Computed values

compound & space group & case & method & remark & result & expt. \\
\hline
BaZn$_{2}$Sb & P4mm & - & DFT-HSE06 & - & volume 30 Å³ per atom & - \\
FrCuO$_{2}$ & Cmcm & - & mTASK & doubtful & hole mass (harmonic mean over directions) 3.859 m_e & - \\
Na$_{2}$RuZnC$_{6}$N$_{6}$ & Fm$\bar{3}$m & - & DFT (LDA) & - & hole mass (harmonic mean over directions) 1.971 m_e & - \\
InGa$_{3}$As$_{2}$Bi$_{2}$ & Amm2 & - & DFT-PBEsol & - & elastic Debye temperature 206.1 K & - \\
HgZn4Te4S & I-4 & - & DFT-r2SCAN & - & energy of formation -0.5 eV per atom & - \\
RbKZnO2 & I4mm & - & DFT-HSE06 & - & calculated band gap 3.4 eV & - \\
Ba$_{2}$HfZrN$_{4}$ & I$\bar{4}$ & - & DFT-PBEsol & - & static permittivity 17 & - \\
ZrTi$_{3}$N$_{4}$O$_{2}$ & Cm & - & r2SCAN+rVV10 & - & energy of formation -2.2 eV per atom & - \\
corderoite (Hg$_{3}$S$_{2}$Cl$_{2}$) & - & - & MVS & - & calculated band gap 3.1 eV & band gap = 2.56 eV (indirect) \\
BaLaPd2P2 & P-3m1 & - & PET-OMat-S (machine-learned potential) & without LO-TO splitting & top optical phonon 254 cm⁻¹ & - \\
KInSi & P$\bar{6}$m2 & - & DFT-PBEsol & - & lowest optical phonon at the zone centre (negative if imaginary) 75.48 cm⁻¹ & - \\
HfZrMoAu & P4mm & - & SevenNet-0 (machine-learned potential) & doubtful: it relaxed to a cell whose proportions differ from the given one's by over 8% & bulk modulus 162 GPa & - \\
monoclinic tungstic oxide & P2$_{1}$/c & - & PET-OMAD-S (machine-learned potential) & doubtful & volume 14 Å³ per atom & volume = 13.22 Å³/atom (diffraction) \\
Zn$_{5}$S$_{2}$Se$_{2}$Te & R3m & (10$\bar{1}$0) biaxial strain, ε$_{∥}$ = +3%, ε$_{⊥}$ = 0 & DFT-HSE06 & - & calculated band gap 0.9 eV & - \\
YSc$_{2}$GaN$_{4}$ & Pmmm & - & RPA@r2SCAN & - & energy of formation -1.5 eV per atom & - \\
magnesium tellurite molybdate & P312 & - & DFT-PBEsol & doubtful & transverse speed of sound in a polycrystal 2.810 km/s; elastic Debye temperature 412.0 K & - \\